Q: What does PBE give for VSr$_{2}$Si$_{3}$ in Fddd, #70?
A: The V/N is 24.6 A^3/atom.

Task: estimate the PBEsol result for CuH in P6$_{3}$mc, #186.
Answer: V/N 7.8 A^3/atom
In the lab, CuH (P63mc) shows a volume of 8.36 Å³/atom (diffraction).

Q: What does PBE give for TiZrHf$_{2}$N$_{4}$ in Pmm2, #25 ((001) biaxial strain, ε = +1%)?
A: The V/N is 11.5 A^3/atom.

Q: What does EAM (force field) give for Pb$_{2}$W in P6$_{2}$22, #180?
A: The V/N is 25.9 A^3/atom.

Q: What does PBEsol give for ordered Si$_{0.5}$Ge$_{0.5}$O$_{2}$ in P2$_{1}$, #4?
A: The V/N is 15.6 A^3/atom.

Q: What does PET-MAD-S 1.6 (machine-learned potential) give for Zr$_{3}$LaSi$_{4}$ in Pm, #6 ((001) biaxial strain, ε = -2.25%)?
A: The V/N is 19.0 A^3/atom.

Task: estimate the PBEsol result for Mo$_{3}$WTa$_{3}$ in R3m, #160 ((0001) biaxial strain, ε = -0.75%).
Answer: V/N 16.1 A^3/atom

Task: estimate the GFN1-xTB (tight binding) result for Zr2WMoS8 in P3m1 (-0.75% uniaxial strain along [1-100]) (remark: doubtful: it relaxed to a cell whose proportions differ from the given one's by over 8%).
Answer: V/N 19.2 A^3/atom

Task: estimate the PBEsol result for Si$_{5}$C$_{3}$ in P$\bar{4}$3m, #215.
Answer: V/N 12.5 A^3/atom

Task: estimate the r2SCAN result for TaLaO$_{4}$ in Pmn2$_{1}$, #31.
Answer: V/N 24.3 A^3/atom
Measurements on TaLaO4 (Cmc21) find a volume of 13.72 Å³/atom (diffraction).

Q: What does MACE-MPA-0 (machine-learned potential) give for NbZrHf$_{2}$O$_{8}$ in Pmm2, #25 (+2.4% uniaxial deformation along [001])?
A: The V/N is 11.5 A^3/atom.

Q: What does GFN1-xTB (tight binding) give for clausthalite (PbSe)?
A: The V/N is 26.0 A^3/atom.
Experimentally, PbSe (Fm-3m) has a volume of 28.45 Å³/atom (120 K, diffraction).